First-principles data

We ran HSE06 on Bi3CdGe3As5O24 [P3] and found that its calculated least direct gap is 4.01 eV, its density is 6.78 g/cm³ and its energy above competing phases is 20 meV/atom.
When InAlP2 [P3m1] is calculated with LAK, the calculated least direct gap is 2.38 eV. In experiments on Al0.5In0.5P (alloy, F-43m), the smallest direct gap is 2.69 eV (film, 5 K).
We ran r²SCANh on scheelite-type BaWO4 [I41/a] and found that its calculated least direct gap is 6.22 eV, its density is 6.36 g/cm³ and its energy above competing phases is -92 meV/atom. Experimentally, BaWO4 (I41/a) has a density of 6.35 g/cm³ (tetragonal).
When TbInF4 [P3m1] is calculated with HSE06 (remark: 4f levels left out), the calculated least direct gap is 3.77 eV.
We ran HSE06 on HgCd3GeTe6 [Cc] and found that its calculated least direct gap is 0.67 eV, its calculated band gap with spin-orbit coupling is 0.48 eV, its density is 6.15 g/cm³ and its energy above competing phases is 46 meV/atom.
We ran HSE06 on Ba12Hf6Zr5TiO36 [P4/mmm] and found that its calculated least direct gap is 4.26 eV and its calculated band gap with spin-orbit coupling is 4.25 eV.
When NiGeS [P213] is calculated with HSE06, the calculated least direct gap is 0.61 eV.
We ran HSE06 on Ba2Bi2TiNb2O12 [R-3m] and found that its calculated least direct gap is 3.83 eV, its calculated band gap with spin-orbit coupling is 3.66 eV, its density is 6.83 g/cm³ and its energy above competing phases is 49 meV/atom.
When (NO)(PF6) [P1] is calculated with HSE06, the calculated least direct gap is 4.94 eV.
We ran HSE06 on SrMgCd2O4 [Pmn21] and found that its calculated least direct gap is 2.86 eV and its calculated band gap with spin-orbit coupling is 2.80 eV.
We ran HSE06 on NaPbLaSn(P2S6)2 [P1] and found that its calculated least direct gap is 3.11 eV and its calculated band gap with spin-orbit coupling is 2.94 eV.
When CuCdAuSiTe4 [I-4] is calculated with HSE06+D3, the calculated least direct gap is 1.18 eV, the density is 6.77 g/cm³ and the energy above competing phases is 28 meV/atom.
We ran HSE06 on LiBe2BO4 [I-42m] and found that its calculated least direct gap is 8.71 eV.
We ran HSE06 on CuGa(CN)4 [P-43m] and found that its calculated least direct gap is 5.76 eV and its calculated band gap with spin-orbit coupling is 5.57 eV.
When KRaHgAs [F-43m] is calculated with HSE06, the calculated least direct gap is 1.54 eV.
When ScOF [Pca21] is calculated with HSE06, the calculated least direct gap is 6.45 eV.
We ran HSE06 on K2(NO3)(N3) [Pca21] and found that its calculated least direct gap is 3.33 eV.
When NpNbO6 [R-3] is calculated with HSE06, the calculated least direct gap is 2.75 eV.
We ran HSE06 on BiCl3 [R-3c] and found that its calculated least direct gap is 3.03 eV.
When Na2Ca5Si4S8 [P-3m1] is calculated with HSE06, the calculated least direct gap is 1.51 eV.
We ran HSE06 on LiBiO2 [P21/c] and found that its calculated least direct gap is 3.36 eV.
We ran HSE06 on Sn3As4 [I-42m] and found that its calculated least direct gap is 0.59 eV.
We ran HSE06 on Cs3InV2O8 [P-3m1] and found that its calculated least direct gap is 5.10 eV and its calculated band gap with spin-orbit coupling is 5.06 eV.
We ran r2SCAN on InSnTaO6 [P312] and found that its calculated least direct gap is 3.69 eV.